Simulation summary

[MACE-MPA-0 (machine-learned potential)] NbCoPtAl [F222]: incompressibility = 194 GPa
[PBEsol] tetragonal As3PSb4Sc8 [I4/mmm]: incompressibility = 82 GPa
[PET-OMAD-S (machine-learned potential)] tetragonal RhRu4Ti5 [P4/mmm]: incompressibility = 203 GPa
[PET-OMAD-S (machine-learned potential)] orthorhombic AuBaCu2Pt2 [Cccm]: incompressibility = 114 GPa
[r²SCAN] Hg2Mo2NiIr3 [I4mm]: incompressibility = 210 GPa
[PBEsol] monoclinic AsSc3Te [P21/m]: incompressibility = 77 GPa
[PBEsol] TlAsSe3 [P21]: incompressibility = 20 GPa
[MACE-MPA-0 (machine-learned potential)] Ni5AgIn9 [P31m]: incompressibility = 83 GPa
[PBEsol] orthorhombic BaLaNO [Pca21]: incompressibility = 59 GPa
[r²SCAN] LaGaTeSe [Pm]: incompressibility = 52 GPa
[PBEsol] RhCo [P4/mmm]: incompressibility = 232 GPa
[PET-OMat-S (machine-learned potential)] tetragonal Co3Mn2Rh3Ti8 [I4/mmm]: incompressibility = 169 GPa
[PET-MAD-S 1.6 (machine-learned potential)] Zr3Ti3Sn2Si [P-62m]: incompressibility = 98 GPa
[PET-OMat-S (machine-learned potential)] tetragonal AgGaMg2Se4 [I-42m]: incompressibility = 46 GPa
[SevenNet-0 (machine-learned potential)] tetragonal CoSi2WZr [I-4m2]: incompressibility = 194 GPa
[r²SCAN] tetragonal AgC2Na [P4/mmm]: incompressibility = 42 GPa
[PBEsol] triclinic Mg2Pd8Pt3 [P-1]: incompressibility = 187 GPa
[PBEsol] tetragonal Ge3RhSr [I4mm]: incompressibility = 91 GPa
[PET-MAD-S 1.6 (machine-learned potential)] monoclinic Ir3Rh5Sn4 [Pm]: incompressibility = 187 GPa
[PBEsol] orthorhombic Mg5O7Zn2 [Immm]: incompressibility = 165 GPa
[rigid-ion Morse (force field)] rhombohedral GeNiO3 [R-3]: incompressibility = 200 GPa
[PET-OMAD-S (machine-learned potential)] Hf4GeC2Bi [P-6m2]: incompressibility = 140 GPa
[PBEsol] monoclinic Ge2Se8SiSn [P2]: incompressibility = 18 GPa
[PBEsol] monoclinic As3Na2Pb4Rb2Sb [Cm]: incompressibility = 23 GPa
[MACE-MPA-0 (machine-learned potential)] MoCo2Pt [I-4m2]: incompressibility = 257 GPa
[PET-OMat-S (machine-learned potential)] trigonal AuNiPdSn2 [P3m1]: incompressibility = 101 GPa
[r²SCAN] cubic MgSe (magnesium selenide) [I-43m]: incompressibility = 37 GPa [experimental value: MgSe (Fm-3m): bulk modulus 62.8 GPa (powder, energy-dispersive X-ray diffraction under pressure)]
[LDA] fluorite-type cobalt disilicide: incompressibility = 202 GPa [experimental value: CoSi2 (Fm-3m): bulk modulus 158 GPa (298 K, 660 Å film on Si(100), from fitted C11 and C12, Brillouin scattering)]
[HSE06] Ir4Cu [I4/m]: incompressibility = 338 GPa
[PET-OMat-S+D3(BJ) (machine-learned potential)] ZrW2O8 [P-3m1] (remark: doubtful: the cell is unstable against strain in DFT): incompressibility = 38 GPa [experimental value: ZrW2O8 (alpha, cubic, P213): bulk modulus 74.5 GPa (300 K, resonant ultrasound)]
[r2SCAN+D3(BJ)] orthorhombic Br4Cl3I [Imm2]: incompressibility = 11 GPa
[MACE-MPA-0 (machine-learned potential)] triclinic Au8Ga2Sc [P-1]: incompressibility = 113 GPa